Compound  Space group  System  Functional  Remark  Result  experiment
ordered GaSb0.25As0.75  P-43m, #215  neutral point defect V_Sb, 32-atom supercell, referenced to the pure elements  PBEsol+D3(BJ)  doubtful: it includes the strain energy of another functional's geometry  formation energy 3.45 eV  -
4H-GaSe  -  2D form, 2-layer-thick film  HSE06@PBE  -  theoretical band gap 2.20 eV  GaSe (P63mc): band gap 3.5 eV (film, 1 layer, 77 K, scanning tunnelling spectroscopy)
Hf2ZrTiWN5  Imm2, #44  -  LDA  -  formation energy -2.02 eV/atom  -
Zr2Ag(001) slab  I4/mmm, #139  17.9 Å thick  PBE  -  density of states within about 0.2 eV of the Fermi level 1.009 states/eV per atom  -
InGaAlP3(010) slab  Cm, #8  7.9 Å thick  r2SCAN+D3(BJ)  -  electron affinity 4.02 eV  -
Cd2SnSiO6  R3, #146  -  revPBE+D3(BJ)  doubtful: it includes the strain energy of another functional's geometry  energy of mixing from CdSnO3 and CdSiO3 in the R32 structure -18.70 meV/atom  -
BiSbSeTe2  -  point defect Sn_Bi in a sheet, 1 out of 4  HSE06  doubtful  work function 5.08 eV  -
NaCl-type GdS  -  -  r2SCAN  not the ground state  density of states within about 0.4 eV of the Fermi level 0.561 states/eV per atom; spin polarisation near the Fermi level -19.08 %; largest spin moment on one atom 6.982 μB  -
SrSi2(001) slab  P4332, #212  6.6 Å thick  HSE06  -  theoretical band gap 0.00 eV  bulk SrSi2 (P4132): band gap 0.04 eV (infrared optical conductivity)
HfSnS4  Imma  -  HSE06@PBE  -  theoretical widest gap near the Fermi level 1.209 eV; theoretical gap between filled and empty levels 1.209 eV  -
InGa2Al3As3P3  P1, #1  -  PBE  -  electron effective mass 0.12 m_e  -
Li3N(11-20) slab  P6/mmm, #191  12.6 Å thick  r2SCAN+D3(BJ)  doubtful: it includes the strain energy of another functional's geometry  surface energy 1.16 J/m2  -